Computed values

With PBE, we obtain for the (101) facet of bismuth oxytelluride in I4/mmm, #139 (film thickness 3.8 Å) an E_vac − E_CBM of 3.58 eV.
With r2SCAN, we obtain for the (110) facet of Li3Ag2 in P4/mmm, #123 (film thickness 8.9 Å) (remark: doubtful) a density of electronic states g(E) within roughly 0.2 eV on either side of the Fermi level of 0.306 states/eV per atom.
Calculations on Na3AgSb4Se7S in Cm, #8 with PW91 yield a reciprocal of the direction-averaged inverse hole effective mass of 0.541 m0.
In experiments on Sb2Te3 (R-3m), the volume is 31.24 Å³/atom (diffraction). Calculations on Sb2Te3 in Pnma with r2SCAN+rVV10 yield an atomic volume of 33.8 Å^3/atom.
With PBE, we obtain for a (0001)-oriented slab of cobalt (thickness ≈ 12 Å, Pd substituted for the outermost Co) a density of electronic states g(E) within roughly 0.2 eV on either side of the Fermi level of 0.869 states/eV per atom, a spin polarization near EF of -58.95 % and a largest single-site spin moment (m_max) of 1.774 Bohr magnetons.
Calculations on SnSi2GeO8 in Pm, #6 with rigid-ion Morse (force field) yield a highest phonon frequency at q = 0 for the cell used in the calculation of 968.7 cm^-1 and a SnSi3O8–SnGe3O8 mixing energy (P2/m endmembers as reference) of 5.376 meV/atom.
With r2SCAN, we obtain for a neutral Ti interstitial in TiSiC2 in R3m, #160 (supercell size: 28 atoms, reference: pure elements) (remark: doubtful: it includes the strain energy of another functional's geometry) a formation enthalpy of 2.28 eV.
Calculations on the (100) surface of Hg2MgSeTe2 in I-4m2 (4.6 Å film) with LDA yield an E_vac − E_CBM of 4.36 eV.
Calculations on the (110) facet of B1 lead telluride (film thickness 9.1 Å) with PET-MAD-S 1.6 (machine-learned potential) yield a γ_surf of 0.27 J/m2.
Calculations on Pb2MoWO8 in I-4, #82 with HSE06@PBE yield a computed largest spacing between adjacent energy levels near the Fermi level of 4.050 eV and a computed energy of the lowest unoccupied state relative to the highest occupied state of 4.050 eV.
With PBE0, we obtain for a neutral vacant O site (next to 3 Mg and 1 Sn) in SnMgO2 in P21/m, #11 (32 atoms per supercell) (remark: doubtful) a computed largest spacing between adjacent energy levels near the Fermi level of 1.719 eV.
With PBEsol, we obtain for the (100) facet of In3P2Sb in I-4m2, #119 (film thickness 8.6 Å) an average nearest-neighbor distance of 2.580 angstrom, a z_max − z_min of the slab's atomic positions of 7.163 angstrom and a minimum distance between any two atoms of 2.511 angstrom.